According to vdW-DF3-opt2, CsYHgSe₃ [Cmcm] has a unit-cell parameter a of 4.238 angstrom, a unit cell dimension b of 15.749 angstrom and a lattice constant c of 11.012 angstrom. When it is measured, a = 4.223, b = 15.839, c = 10.997 Å (153 K, diffraction, on the paper's own axes).

At the rev-vdW-DF2 level, 2-MnP₄ [P-1] shows a unit-cell parameter a of 5.108 angstrom, a unit cell dimension b of 5.824 angstrom, a lattice constant c of 5.856 angstrom, an angle between the b and c axes of 107.27 deg, a β of 115.92 deg and a unit-cell parameter γ of 93.90 deg. In the lab, it shows a = 5.861, b = 5.104, c = 5.836 Å (diffraction, on the paper's own axes).